Simulation summary

Mg2SSe [P-4m2], +1.2% uniaxial strain along [001] by PBEsol -> volume 24.3 Å³/atom
L10 TaIr by PET-OMAD-S (machine-learned potential) -> volume 15.6 Å³/atom [observed: TaIr (Pmma): volume = 15.47 Å³/atom (diffraction)]
W<sub>3</sub>TiC<sub>4</sub> [Amm2] by r2SCAN -> volume 10.5 Å³/atom
CdHg<sub>3</sub>Zn<sub>2</sub>S<sub>6</sub> [P3m1] by PET-MAD-S 1.6 (machine-learned potential) -> volume 23.7 Å³/atom
MgTe [R3m], +0.5% biaxial strain in the (0001) plane by r2SCAN -> volume 34.0 Å³/atom [observed: unstrained MgTe (P63mc): volume = 32.42 Å³/atom (diffraction)]
Pb2Ti3O8 [C2/m] by PBEsol -> volume 13.5 Å³/atom
SrGa<sub>4</sub>O<sub>7</sub> [C2/c], under uniaxial strain of -0.8% in the [001] direction by r2SCAN -> volume 14.2 Å³/atom [observed: unstrained SrGa4O7 (C2/c): volume = 14.11 Å³/atom (diffraction)]
Sb<sub>6</sub>S<sub>3</sub>Se<sub>2</sub>Te<sub>4</sub> [Cm], at 1.5 GPa by rVV10 -> volume 29.1 Å³/atom
BaNiCuSi [P6<sub>3</sub>mc] by r2SCAN -> volume 20.4 Å³/atom
Ta<sub>5</sub>Nb<sub>2</sub> [R-3m] by LDA -> volume 17.3 Å³/atom
delafossite AgAlO<sub>2</sub> [R-3m], at 1.5 GPa by r2SCAN -> volume 10.9 Å³/atom [observed: AgAlO2 (P63/mmc) at ambient pressure: volume = 11.09 Å³/atom (diffraction)]
MgCd3S2Se2 [R-3m] by HSE06 -> volume 21.0 Å³/atom